Formula; Symmetry; observed; Functional; Volume [Å³/atom]
SrGeO3; Pm-3m; SrGeO3 (C2/c): volume 15.91 Å³/atom (293 K, diffraction); HSEsol; 10.7
Ba3V2O8; R-3m; volume 15.70 Å³/atom (diffraction); r2SCANh; 15.8
orthorhombic CaSiN2; -; volume 12.11 Å³/atom (150 K, diffraction); revPBE; 12.6
CaB4O7; P21/c; -; PBE0; 10.0